DFT results

Au3NbTe4 [P-43m], -1% biaxial strain in the (110) plane; PBEsol; volume per atom 29.3 Å³/atom
beta-germanium nitride [P6$_3$/m], (10-10) biaxial strain, ε = -1%; r2SCAN; lowest ω$_{opt}$(Γ) (< 0 if imaginary) 112.8 cm^-1; average electronic part of the relative permittivity 4.731; orientationally averaged refractive index in the long-wavelength limit 2.175 [experiment: unstrained Ge3N4 (Fd-3m): refractive index 2.4 (Brillouin scattering combined with laser ultrasonics)]
chalcopyrite AgAlS2 [I-42d]; r2SCAN; calculated E$_g$ 2.51 eV [experiment: band gap 3.13 eV (single crystal, room-temperature gap)]
orthorhombic CuPt$_2$Ta [Pmmm]; LDA; DOS within ~0.2 eV of E$_F$ 0.471 states/eV per atom; Fermi velocity averaged over the Fermi surface 5.865 10⁵ m/s
stannite Cu2HgSiTe4 [I-42m], +2% biaxial strain in the (110) plane; PBEsol; volume per atom 28.0 Å³/atom
rhombohedral Al$_7$P$_6$As [R3m]; PET-MAD-S 1.6 (machine-learned potential) (remark: without LO-TO splitting); highest phonon wavenumber at q = 0 (without LO–TO splitting) 481 cm^-1
SrBaTi2N4 [P4mm]; r2SCAN; volume per atom 15.3 Å³/atom
cubic Pt$_4$MgY$_3$Sb$_4$ [P-43m]; PBEsol; longitudinal sound speed in the polycrystalline material 4.223 km s⁻¹; transverse elastic wave velocity in the polycrystal 2.225 km s⁻¹; Debye temperature from elastic constants 261.6 K
trigonal Cu$_2$LaMgGe$_2$ [P-3m1]; WC; DOS within ~0.2 eV of E$_F$ 0.389 states/eV per atom
trigonal PtTiZrSe$_6$ [P3m1]; rVV10; calculated E$_g$ 0.00 eV
orthorhombic WSnCu$_6$Se$_4$S$_4$ [Imm2]; HSE06; calculated E$_g$ 1.40 eV
rhombohedral Al$_2$Ga$_2$NSb$_3$ [R3m]; PBEsol; lowest ω$_{opt}$(Γ) (< 0 if imaginary) -61.51 cm^-1